DFT results

Crystal, Symmetry, Functional, Atomic volume [Å³ per atom], observed
SbIO6, Pn-3, r2SCAN+rVV10, 12.1, -
La2NiFeO6, C2/m, DFT-r2SCAN, 11.7, -
Y2MgPd2, P4/mbm, DFT-r2SCAN, 22.2, -
Cs3KI4, Pm-3m, r2SCAN+rVV10, 53.9, -
Sc2CBr2, R-3m, r2SCAN+rVV10, 19.9, -
Lu2GeTe, R-3m, r2SCAN+rVV10, 25.5, -
CsK2As6P5, P1, DFT-r2SCAN, 31.6, -
SiAsBr, P2_1/m, rev-vdW-DF2, 27.8, -
erbium orthophosphate, Cmcm, DFT-r2SCAN, 13.0, ErPO4 (I41/amd): volume = 11.73 Å³/atom (diffraction)
NaMgCoH6, F-43m, DFT-r2SCAN, 9.2, -
AcSbTe, P4/nmm, rev-vdW-DF2, 33.6, -
K3AuS3, Immm, r2SCAN+rVV10, 26.5, -
Pb2(CO3)Cl2, P4/mbm, r2SCAN+rVV10, 18.2, volume = 18.48 Å³/atom (diffraction)
copper(II) gallate, P-1, DFT-r2SCAN, 10.7, -
CaLuNi, Pmmn, DFT-r2SCAN, 26.1, -
Na3InSiS4, P21, DFT-r2SCAN, 24.6, -
Co4AlB4, Immm, DFT-r2SCAN, 8.4, -
Mg3WO6, R3, DFT-r2SCAN, 10.5, -
YbNiGeH, P4/nmm, DFT-PBEsol, 13.5, -
NaHg2TaF8, P-31c, DFT-HSE06, 21.2, -
La2Mg, P-62m, DFT-r2SCAN, 32.9, -
CaSn3S4, Cmc2_1, r2SCAN+rVV10, 23.8, -
SbPTe3, R3m, r2SCAN+rVV10, 29.3, -
Hg3Sb2F12, C2, r2SCAN+D4, 18.3, -
YP12I3, P-1, r2SCAN+rVV10, 24.8, -
NaLiS, P4/nmm, DFT-r2SCAN, 17.4, -
LiInGe2Se4, C2/m, r2SCAN+rVV10, 22.1, -
CsLuI3, P6_3/mmc, r2SCAN+rVV10, 40.7, -
Pb2OF2, P4_2/mcm, DFT-r2SCAN, 20.4, Pb2OF2 (P42/nmc): volume = 19.02 Å³/atom (diffraction)
BiTeCl, Pnma, r2SCAN+rVV10, 32.7, -
ScBeSi, P-6m2, DFT-r2SCAN, 15.1, -
K2NiF4-type Sr2VO4, -, r2SCAN+U, 13.4, volume = 13.22 Å³/atom (diffraction)